Calculated properties

We ran HSEsol on 2H-cuprous aluminate (+1.6% biaxial strain in the (10-10) plane) (remark: without LO-TO splitting) and found that its ω_max(Γ) is 864 cm⁻¹. When unstrained CuAlO2 (rhombohedral delafossite, R-3m) is measured, the highest zone-centre phonon is 767.2 cm⁻¹ (Raman spectroscopy). When orthorhombic TiTaMo2 (#47) is calculated with EAM (force field) (remark: without LO-TO splitting), the ω_max(Γ) is 286 cm⁻¹. We ran PET-OMAD-S+D3(BJ) (machine-learned potential) on monoclinic K2CdGeS4 (#5) (on the lattice of K2CdSnS4) (remark: without LO-TO splitting) and found that its ω_max(Γ) is 377 cm⁻¹. We ran PBEsol on trigonal In4NP3 (#156) (remark: without LO-TO splitting) and found that its ω_max(Γ) is 498 cm⁻¹. We ran r²SCAN on rock-salt InP (Fm-3m) (-1.5% uniaxial strain along [111]) (remark: without LO-TO splitting) and found that its ω_max(Γ) is 163 cm⁻¹. Measurements on unstrained InP (zinc blende (B3), F-43m) find a highest zone-centre phonon of 306.9 cm⁻¹ (confocal micro-Raman). When trigonal Mo2SSe3 (#164) is calculated with r²SCAN+rVV10 (remark: without LO-TO splitting), the ω_max(Γ) is 374 cm⁻¹. When tetragonal TaNbRu4Ir2 (#139) (on the lattice of TaNbRu4Ni2) is calculated with SevenNet-0 (machine-learned potential) (remark: without LO-TO splitting), the ω_max(Γ) is 220 cm⁻¹. When β-silicon nitride (+2.25% shear strain between [0001] and [11-20]) is calculated with PET-OMAD-S (machine-learned potential) (remark: without LO-TO splitting), the ω_max(Γ) is 1027 cm⁻¹. As measured, unstrained Si3N4 (P63/m) has a highest zone-centre phonon of 1047 cm⁻¹ (Raman).